When TlCsIBr in P4/mmm is calculated with LDA, the calculated smallest direct gap is 2.383 eV.
We ran HSE06@PBE on ordered Mg0.25Cd0.5Zn0.25Se in I-4 and found that its calculated smallest direct gap is 1.944 eV.
We ran HSEsol on ordered Y2In2Al0.5Ga0.5N5 in Pm and found that its calculated smallest direct gap is 2.678 eV.
We ran vdW-DF-cx on ordered Hf0.5Ti0.5O2 in R-3m (keeping the HfZrO4 lattice) and found that its calculated smallest direct gap is 1.619 eV.
We ran LDA on a sheet of SbNbC2 (+2.4% uniaxial strain in its plane, at right angles to a shortest lattice vector) and found that its calculated smallest direct gap is 1.616 eV.
We ran RPBE on ordered Hf0.25Zr0.25Ti0.5O2 in Pm and found that its calculated smallest direct gap is 2.841 eV.
We ran GW (G0W0 from PBE) on Ge2Si in I-4m2 and found that its calculated smallest direct gap is 0.974 eV.
When GeSn3O8 in P2/m is calculated with GW (G0W0 from PBE), the calculated smallest direct gap is 2.525 eV.
When Cd3Br4Cl2 in P-1 ((100) plane strained biaxially by -1.2%) is calculated with PBE0@PBE, the calculated smallest direct gap is 5.052 eV.
When ordered Cd0.25Zn0.75S in Amm2 is calculated with HSE06@PBE, the calculated smallest direct gap is 2.638 eV. Experiment gives Cd0.25Zn0.75S (alloy, P63mc) a band gap of 3.2 eV (film, optical absorption).
We ran PBEsol0 on ordered In0.5Al0.5P0.5As0.5 in P3m1 and found that its calculated smallest direct gap is 2.076 eV.
We ran HSE06 on a two-dimensional crystal of TiZrHfSe6 (in-plane strain: -0.75%, biaxial) (remark: doubtful: the step to a band edge, which was taken from another method's bands, may not hold here) and found that its calculated smallest direct gap is 1.297 eV.